First-principles data

| compound | symmetry | system | functional | result | observed |
|---|---|---|---|---|---|
| xenotime ytterbium phosphate | - | - | r2SCAN+rVV10 | E_coh 6.01 eV/atom | - |
| AgSbO3 | Fd-3m | on the r2SCAN structure | CAM-B3LYP | theoretical direct band gap 5.21 eV | band gap 2.3 eV (powder, spectroscopic ellipsometry) |
| zinc aluminate spinel | - | - | vdW-DF3-opt2 | bulk modulus B 199 GPa | bulk modulus 207 GPa (spinel, single crystal, 298 K, adiabatic, Brillouin scattering) |
| cotunnite-type PbBr2 | Pnma | - | MS2 | E_form -0.87 eV/atom | formation enthalpy -278.7 kJ/mol (orthorhombic, 298 K) |